trigonal Pt$_{2}$Al$_{3}$ in P$\bar{3}$m1, strained +0.75% in shear between [0001] and [1$\bar{1}$00]
functional: DFT-r2SCAN
calculated energy gap: 0.0 eV

trigonal LiHf$_{2}$Cl$_{6}$ in P$\bar{3}$1m, at 2 gigapascals
functional: OFR2
calculated energy gap: 0.0 eV

triclinic elemental sulfur in P$\bar{1}$, at 1 gigapascals
functional: rev-vdW-DF2
calculated energy gap: 2.0 eV
lab value: S (native sulfur, Fddd) at ambient pressure: band gap = 2.6 eV (approximate)

rhombohedral Ga$_{4}$Al$_{2}$N$_{3}$AsP$_{2}$ in R3, (0001)-plane biaxial strain: +2.4%
functional: r2SCAN+rVV10
calculated energy gap: 0.0 eV

rhombohedral Ag$_{2}$SnCl$_{6}$ in R$\bar{3}$
functional: HSE06+D3(BJ)
calculated energy gap: 3.3 eV

triclinic MgGa$_{2}$SSe$_{3}$ in P1, ε = +2% along [001], all other strain components zero
functional: DFT-PBEsol
calculated energy gap: 1.9 eV

NaCdF3 in R3c, on the lattice of NaHgF3
functional: B3PW91
calculated energy gap: 5.7 eV

monoclinic Hf$_{4}$Pt$_{3}$Co in Pm
functional: DFT-HSE06
calculated energy gap: 0.0 eV

rhombohedral Mo$_{15}$Sn$_{2}$Se$_{19}$ in R$\bar{3}$c, (0001)-plane biaxial strain: -3%
functional: r2SCAN+rVV10
calculated energy gap: 0.0 eV

triclinic C$_{40}$H$_{42}$ in P$\bar{1}$
functional: r2SCAN+D3(BJ)
calculated energy gap: 1.6 eV
lab value: C40H42 (P-1): optical gap = 2.47 eV (film, optical absorption onset)

monoclinic SnIrSSe$_{3}$ in Pm
functional: DFT-HSE06
calculated energy gap: 0.0 eV

WReS$_{4}$, two-dimensional (2D) nanosheet
functional: DFT-PBEsol
calculated energy gap: 0.0 eV